C14H18Br2N2 (P1): theory against experiment

### Volume
| source | value | notes |
|---|---|---|
| r2SCAN+rVV10 | 10.08 Å³/atom | calculated |
| lab | 10.66 Å³/atom | 298 K, diffraction |